First-principles data

According to PBEsol+SOC, CrCu3 [I4/mmm] (same cell size and shape as CrAl3) has a D(E) averaged from about 0.4 eV below to about 0.4 eV above EF of 0.444 states/eV per atom, a largest local magnetic moment (spin contribution) of 3.551 μ_B and a maximum on-site orbital magnetic moment (absolute value) of 0.018 μ_B.

At the GFN1-xTB (tight binding) level, Magnéli phase Ti9O17 (under biaxial strain of +2% in the (010) plane) shows a D(E) averaged from about 0.4 eV below to about 0.4 eV above EF of 0.915 states/eV per atom, a total energy per atom referenced to zero strain of 5.934 meV/atom and a mean in-plane normal stress in the tension-positive convention of 4.760 GPa.

At the MS-B86bl level, Mn2Pd3 [I4/mmm] (spins up-up-down) shows a D(E) averaged from about 0.4 eV below to about 0.4 eV above EF of 0.434 states/eV per atom, a near-EF spin polarization of -3.42 %, a largest local magnetic moment (spin contribution) of 4.056 μ_B and a relative total energy (ferromagnetic start = 0) of -56.03 meV per Mn atom. In the lab, Mn2Pd3 (phase not stated) shows an ordered moment of 4.1 μB (for Mn, neutron diffraction).

At the rVV10 level, V2Pt2Se7Te [P3m1] (antiferromagnetic order between adjacent (10-10) planes) shows a D(E) averaged from about 0.4 eV below to about 0.4 eV above EF of 0.585 states/eV per atom, a largest local magnetic moment (spin contribution) of 1.257 μ_B and an energy relative to the solution obtained from ferromagnetic initial spins of 45.65 meV per V atom.

At the LAK level, ScMn2B6 [Immm] (without spin polarization) shows a D(E) averaged from about 0.4 eV below to about 0.4 eV above EF of 0.450 states/eV per atom.

According to PBEsol, VAu4 [C2/m] (-2.4% (001) biaxial strain, out-of-plane dimension fixed) has a D(E) averaged from about 0.4 eV below to about 0.4 eV above EF of 0.748 states/eV per atom, a largest local magnetic moment (spin contribution) of 1.886 μ_B, a total energy per atom referenced to zero strain of 23.88 meV/atom and a mean in-plane normal stress in the tension-positive convention of -10.49 GPa. As measured, unstrained VAu4 (I4/m) has an ordered moment of 1 μB (for V, pulsed-field magnetization).

According to LDA, Hf5Si3 [P63/mcm] has a D(E) averaged from about 0.4 eV below to about 0.4 eV above EF of 0.499 states/eV per atom.

At the PBEsol level, HgInGa4Se8 [P-42m] (-1% biaxial strain in the (001) plane) (remark: doubtful: the average over energy may be far from the value at the Fermi level itself, and can even change the other way) shows a D(E) averaged from about 0.4 eV below to about 0.4 eV above EF of 0.278 states/eV per atom.

According to r²SCAN, In4HgS3 [P2/c] has a D(E) averaged from about 0.4 eV below to about 0.4 eV above EF of 0.271 states/eV per atom.

According to PBEsol, Ir2Ni [Cmcm] has a D(E) averaged from about 0.4 eV below to about 0.4 eV above EF of 1.221 states/eV per atom and a relative energy E_rel (reference: I4/mmm ordering) of -10.97 meV/atom.

According to HSE06+D3(BJ), ordered NbSe0.75S1.25 [Cm] (50% unlike-species pairs, Cm ordering) has a D(E) averaged from about 0.4 eV below to about 0.4 eV above EF of 0.440 states/eV per atom.

According to PBEsol, Pt2Co3Ni2Al7 [P2/m] has a D(E) averaged from about 0.4 eV below to about 0.4 eV above EF of 0.514 states/eV per atom, a near-EF spin polarization of -5.90 % and a largest local magnetic moment (spin contribution) of 0.538 μ_B.

At the HSE06 level, ordered Sr0.5Ca0.5Se2 [C2/m] shows a D(E) averaged from about 0.4 eV below to about 0.4 eV above EF of 0.277 states/eV per atom.

At the r²SCAN level, La2IrO5 [I4/m] (under biaxial strain of +1.6% in the (100) plane) shows a D(E) averaged from about 0.4 eV below to about 0.4 eV above EF of 0.625 states/eV per atom, a total energy per atom referenced to zero strain of 5.313 meV/atom and a mean in-plane normal stress in the tension-positive convention of 3.569 GPa.

According to r²SCAN, SnCu3O4 [Fmm2] has a D(E) averaged from about 0.4 eV below to about 0.4 eV above EF of 0.619 states/eV per atom, a near-EF spin polarization of -57.81 % and a largest local magnetic moment (spin contribution) of 0.279 μ_B.

At the HSE06 level, Mn2PtAl3 [Pmmm] (spins up-up-down-down) shows a D(E) averaged from about 0.4 eV below to about 0.4 eV above EF of 0.295 states/eV per atom and a largest local magnetic moment (spin contribution) of 3.345 μ_B.

At the BEEF-vdW level, MnCuSn [Pnma] shows a D(E) averaged from about 0.4 eV below to about 0.4 eV above EF of 0.593 states/eV per atom, a near-EF spin polarization of -51.63 % and a largest local magnetic moment (spin contribution) of 3.409 μ_B.

At the HSE06 level, Pd6AuCu2Sn3 [Pmmm] (-0.75% biaxial strain in the (010) plane) shows a D(E) averaged from about 0.4 eV below to about 0.4 eV above EF of 0.362 states/eV per atom, a total energy per atom referenced to zero strain of 0.900 meV/atom and a mean in-plane normal stress in the tension-positive convention of -0.999 GPa.

According to HSE06, Y2Rh6Al3B [P-6m2] has a D(E) averaged from about 0.4 eV below to about 0.4 eV above EF of 0.304 states/eV per atom.

At the r²SCAN level, NiGe2 [Cmce] (+2% biaxial strain in the (010) plane) shows a D(E) averaged from about 0.4 eV below to about 0.4 eV above EF of 0.364 states/eV per atom and a mean in-plane normal stress in the tension-positive convention of 4.467 GPa.

According to r²SCAN, Sc6Bi2SbS3 [C2/m] (same cell size and shape as Sc6Bi2SbSe3) has a D(E) averaged from about 0.4 eV below to about 0.4 eV above EF of 0.511 states/eV per atom.

According to MS0, HfZrMo2Si2 [Pmn21] has a D(E) averaged from about 0.4 eV below to about 0.4 eV above EF of 0.423 states/eV per atom.

At the HSE06 level, epsilon-cobalt metal [P4132] (-4.5% (110) biaxial strain, out-of-plane dimension fixed) shows a D(E) averaged from about 0.4 eV below to about 0.4 eV above EF of 0.323 states/eV per atom, a near-EF spin polarization of -44.41 % and a largest local magnetic moment (spin contribution) of 2.009 μ_B. Experimentally, unstrained Co (P63/mmc) has an ordered moment of 1.72 μB (for Co, 0 K, neutron diffraction).

At the LDA level, Ti3MoSi4C8 [R3m] (external pressure of 1.5 GPa) shows a D(E) averaged from about 0.4 eV below to about 0.4 eV above EF of 0.239 states/eV per atom.